Simulation summary

According to GGA-PBEsol, Rb2In2PbSn in P4mm (+5.4% shear strain between [001] and [110]) (remark: doubtful) has a density of electronic states g(E) within roughly 0.2 eV on either side of the Fermi level of 0.190 states/eV per atom.

At the WC level, Al2FeMn in Fm-3m, cubic shows a magnetic moment of 0.66 μB per atom. As measured, Al2FeMn (alloy, Pm-3m) has a saturation moment per atom of 0.4725 μB (5 K, vibrating sample magnetometry).

At the SOGGA level, CsNa2Bi in Fm-3m shows a polycrystalline shear modulus in the Voigt-Reuss-Hill approximation of 9.50 GPa, a Hill-averaged Young's modulus of 24.00 GPa, a single-crystal elastic constant C11 of 33.96 GPa, a single-crystal elastic constant C12 of 8.36 GPa, a single-crystal elastic constant C44 of 7.77 GPa and a Poisson's ratio (Voigt–Reuss–Hill average) of 0.263.

According to GGA-PBEsol, HgZn5Se6 in C222 (remark: without LO-TO splitting) has a highest optical phonon frequency at Γ of 227 cm⁻¹.

According to GGA-PBEsol, GaZn2Rh in P4/mmm, tetragonal (remark: without LO-TO splitting) has a highest optical phonon frequency at Γ of 220 cm⁻¹.

At the PET-OMAD-S (machine-learned potential) level, Al4Rh3Ru in P4/mmm, tetragonal shows a bulk elastic modulus of 193 GPa.

At the r2SCAN+SOC level, ZnAgZr in P-6m2, hexagonal shows a computed energy band gap of 0.00 eV.

According to r²SCAN, CaMoSe4 in I41/a (on the lattice of SrMoSe4) has a mean NN distance of 2.466 Å and an avg. NN distance at the Ca site (8 neighbors) of 3.258 Å.

At the r²SCAN level, ScSe2 in C2/m, monoclinic shows a density of electronic states g(E) within roughly 0.4 eV on either side of the Fermi level of 0.310 states/eV per atom and a maximum zone-centre vibrational frequency of the computational cell of 268.1 cm⁻¹.

According to Tersoff (force field), alpha-quartz silica has a volume per atom of 13.7 A^3/atom. Experiment gives it a volume of 13.03 Å³/atom (diffraction).

At the WC level, RhSi2 in Fm-3m, cubic shows a volume per atom of 15.1 A^3/atom.

At the evGW0@r2SCAN level, titanium orthosilicate in Cmmm, orthorhombic shows a computed energy band gap of 3.30 eV.

According to r²SCAN, SnGaCu2Sr in Imm2, orthorhombic has a density of electronic states g(E) within roughly 0.2 eV on either side of the Fermi level of 0.457 states/eV per atom, a polycrystalline shear modulus in the Voigt-Reuss-Hill approximation of 31.51 GPa, a Hill-averaged Young's modulus of 81.81 GPa, a Poisson's ratio (Voigt–Reuss–Hill average) of 0.298, a polycrystalline longitudinal sound velocity of 4.087 km s⁻¹ and a transverse sound velocity vt of the polycrystalline aggregate of 2.192 km s⁻¹.

At the N12-SX level, WMoS4 in P-6m2 (+1.5% biaxial strain in the (0001) plane) shows a computed energy band gap of 1.02 eV. Experimentally, unstrained WMoS4 (alloy, P63/mmc) has a band gap of 1.4 eV (photoluminescence at ambient conditions).

At the r²SCAN level, LaAuGa2 in R-3m shows a volume per atom of 22.2 A^3/atom.

According to MS-PBEl, MoRu in Pmma has a density of electronic states g(E) within roughly 0.2 eV on either side of the Fermi level of 1.212 states/eV per atom.

According to GGA-PBEsol, AlGa3As3Sb in R3m, rhombohedral has a bulk elastic modulus of 64 GPa.

According to HSE, BaFr2Cl4 in I4/mmm, tetragonal (lattice parameters set to Fr2PbCl4 values) has a min. optical phonon freq. at Γ (imag. as negative) of -35.01 cm⁻¹.

According to PET-OMAD-S (machine-learned potential), TaLuYAsO8 in I-4m2, tetragonal has a bulk elastic modulus of 118 GPa.

According to PBEsol on HSE06 bands + SOC, wurtzite beryllium telluride (remark: doubtful) has a hole mobility at 300 K averaged over directions in the strained plane of 982.3 cm2/V·s. Experimentally, BeTe (zincblende, F-43m) has a hole mobility of 20 cm²/(V s) (298 K).

According to LDA (VWN), antiperovskite InEr3C (remark: not the ground state) has a density of electronic states g(E) within roughly 0.2 eV on either side of the Fermi level of 7.770 states/eV per atom, a spin polarisation in the vicinity of the Fermi level of -88.85 % and a maximum site-projected spin moment of 2.595 μ_B.

According to SevenNet-0+D3(BJ) (machine-learned potential), potassium aurate in C2/m, monoclinic has a min. optical phonon freq. at Γ (imag. as negative) of 85.62 cm⁻¹.

At the GGA-PBEsol level, Ni2Cu3 in C2/m, monoclinic shows a min. optical phonon freq. at Γ (imag. as negative) of 88.22 cm⁻¹.

At the HSE level, NaLiAl2Te4 in I-4 shows a computed energy band gap of 3.26 eV.

According to GGA-PBEsol, GaAlIn2B2As6 in P1, triclinic (remark: doubtful: the gap is so narrow that the bands may be inverted) has an electron band mass of 0.31 mₑ.

At the HSE level, BaNb2O6 in C2/m (-0.8% uniaxial strain along [001]) shows a cell length a of 9.961 Å, a unit-cell parameter b of 3.904 Å, a unit cell dimension c of 7.783 Å, a density of 4.970 g/cm3, a mean NN distance of 1.947 Å and a smallest first-neighbour distance of oxygen of 1.795 Å. In the lab, unstrained BaNb2O6 (orthorhombic) shows a density of 5.44 g/cm³ (298 K).

According to GGA-PBEsol, PbCdSb2 in I-42d, tetragonal (lattice parameters set to CdSnSb2 values) has a density of electronic states g(E) within roughly 0.2 eV on either side of the Fermi level of 0.111 states/eV per atom.

At the rVV10 level, SnNbS2Se2 in P-3m1, trigonal shows a min. optical phonon freq. at Γ (imag. as negative) of 30.35 cm⁻¹.

At the PBEsol+U level, gadolinium oxyfluoride in R-3m, rhombohedral shows a magnetic moment of 2.33 μB per atom.

At the SCAN+rVV10 level, MoNbSi4 in P4/mmm, tetragonal shows a density of electronic states g(E) within roughly 0.2 eV on either side of the Fermi level of 0.230 states/eV per atom.

According to GLLB-SC, Zn2Be2STe3 in Pmm2, orthorhombic has a directional harmonic mean hole mass ⟨1/mh*⟩⁻¹ of 0.322 mₑ.

According to HSE06+BSE, ferroelectric orthorhombic zirconia ((010) in-plane biaxial strain of +0.5%) has a BSE refractive index at 589 nm of 2.344. As measured, unstrained ZrO2 (phase not stated) has a refractive index of 2.2 (at 633 nm).